DFT results

| Compound | Space group | System | Theory | Remark | Result | observed |
|---|---|---|---|---|---|---|
| GaScO₃ | R32 | - | DFT-PBE | - | calculated Eg (direct) 4.008 eV | - |
| MnP-type NiSi | - | +1.2% biaxial strain in the (001) plane | DFT-PBEsol | - | longest center-to-vertex distance in the Ni coordination polyhedron 2.663 Å; ε⊥ (normal to the (001) plane) -1.247 % | - |
| AlGa₂AsSb₂ | P3m1 | +1% biaxial strain in the (0001) plane | DFT (LDA) | - | calculated band gap Eg 0.0 eV | - |
| W | Fm-3m | - | DFT-PBEsol | doubtful: the cell is unstable against strain in DFT | c11 88.47 GPa; c12 409.0 GPa; c44 -133.1 GPa | - |
| ScCuSiO₄ | I2₁2₁2₁ | at 3 GPa | HSE03 | - | calculated band gap Eg 2.7 eV | - |
| CrTaN₂ | P3m1 | - | PET-OMat-S (machine-learned potential) | - | c44 31.72 GPa; isotropic Poisson ratio (VRH) 0.398; longitudinal sound velocity vl (polycrystalline) 5.338 km s⁻¹; aggregate shear-wave velocity VS 2.196 km s⁻¹; θD^el 323.5 K | - |
| InGaNSb | R3m | +2.4% biaxial strain in the (0001) plane | DFT-PBE | - | DOS within ~0.2 eV of EF 0.199 states/eV per atom | - |
| Zn₂As₂O₇ | C2/m | - | DFT (r2SCAN) | - | a 6.652 Å; unit-cell parameter b 8.482 Å; lattice parameter c 4.807 Å; theoretical density 4.963 g/cm3; average distance from each atom to its closest neighbor 1.750 Å; β (conventional cell) 104.3 ° | - |
| Ga₆InSb₇ | R3m | -2% uniaxial strain along [11-20] | DFT (r2SCAN) | - | calculated band gap Eg 0.0 eV | - |
| TiPbO₃ | P4mm | +3.6% biaxial strain in the (001) plane | revPBE | - | calculated band gap Eg 1.6 eV | - |
| MoHfP₂ | Imm2 | -3.6% uniaxial strain along [100] | DFT-PBE | - | DOS at EF 0.172 states/eV per atom; avg. Fermi velocity vF 3.197 10⁵ m/s; elastic strain energy 14.94 meV/atom; uniaxial stress (tension positive) -8.234 GPa | - |
| Cu₆Au | R-3m | - | PET-OMat-S (machine-learned potential) | - | average volume per atom 13 A^3/atom | - |
| ordered WS₁.₅Se₀.₅ | - | nanosheet, +1.5% uniaxial strain along a shortest lattice vector | LDA (VWN) | - | calculated Eg (direct) 1.767 eV | - |
| MnS | R-3m | - | revTPSS | - | largest atomic spin magnetic moment 4.170 Bohr magnetons | MnS (α, Fm-3m): ordered moment = 5 μB (for Mn, low temperature, neutron diffraction) |
| NiCoIr₁₀Mg₄B₄ | P4/m | -3.6% biaxial strain in the (001) plane, other dimensions held | DFT (r2SCAN) | - | total magnetic moment per atom 0.2 μ_B/atom | - |
| ReTe₂ | R3m | - | rev-vdW-DF2 | - | DOS at EF 0.792 states/eV per atom; avg. Fermi velocity vF 2.562 10⁵ m/s | - |
| Ta₃SiC₄ | P-43m | - | DFT-PBEsol | - | K0 220 GPa | - |
| Al₃PAs₂ | Imm2 | - | PBE+D3 | - | average volume per atom 22 A^3/atom | - |
| Sn2SbNbO6 | Pmm2 | - | MACE-MPA-0 (machine-learned potential) | without LO-TO splitting | top zone-centre optical mode 759 cm^-1 | - |
| In₂SiGeO₇ | Cm | +1.6% uniaxial strain along [001], other dimensions held | DFT-PBEsol | - | electron effective mass m* 0.29 m₀ | - |
| RbCdSb | P4/nmm | -1.2% biaxial strain in the (001) plane | DFT (LDA) | - | lowest zone-center optical phonon frequency (negative if imaginary) 32.17 cm^-1 | - |
| NbSnO4 | Cmmm | at 3 GPa | DFT-PBEsol | - | a 6.742 Å; unit-cell parameter b 6.859 Å; lattice parameter c 3.074 Å; theoretical density 6.439 g/cm3; average distance from each atom to its closest neighbor 2.021 Å | - |
| CdHgSSe | R3m | -3% biaxial strain in the (0001) plane | Stillinger-Weber (force field) | - | lowest zone-center optical phonon frequency (negative if imaginary) 64.84 cm^-1 | - |
| MoTa₅N₆ | P-6m2 | +1.2% biaxial strain in the (0001) plane | WC | - | DOS within ~0.4 eV of EF 0.173 states/eV per atom | - |
| Mg3ZnO4 | Imm2 | +2% uniaxial strain along [100] | HSE06@PBE | - | calculated band gap Eg 4.1 eV | - |
| BN | P6₃/mmc | - | rVV10 | - | a 2.516 Å; theoretical density 2.248 g/cm3; average distance from each atom to its closest neighbor 1.452 Å; shortest center-to-vertex distance in the N coordination polyhedron 1.452 Å; longest center-to-vertex distance in the N coordination polyhedron 1.452 Å | a = 2.504, c = 6.666 Å (hexagonal (h-BN)), density = 2.25 g/cm³ (graphite-like, crystal specific gravity) |
| brannerite-type V₂CuO₆ | C2/m | - | PBE+D2 | not the ground state | calculated band gap Eg 0.0 eV | - |
| Cu₂LiNaTe₂ | P-3m1 | - | DFT (LDA) | doubtful: it includes the strain energy of another functional's geometry | enthalpy of formation -0.4 eV atom⁻¹ | - |
| ordered GeSe₀.₃₇₅Te₀.₆₂₅ | Cm | +3% biaxial strain in the (001) plane, other dimensions held | HSE06@PBE | - | calculated Eg (direct) 0.831 eV | - |
| ZnMg₂O₃ | C2/m | -1.5% biaxial strain in the (001) plane | rigid-ion Morse (force field) | - | elastic strain energy 4.850 meV/atom; average in-plane stress (tensile positive) -5.644 GPa | - |
| GaSbO4 | P3121 | - | DFT (LDA) | doubtful | hole eff. mass (directional harmonic avg.) 6.350 m₀ | - |
| B1 ScN | - | - | DFT (LDA) | - | K0 221 GPa | bulk modulus = 221 GPa (powder, synchrotron XRD in a diamond anvil cell to 53.9 GPa) |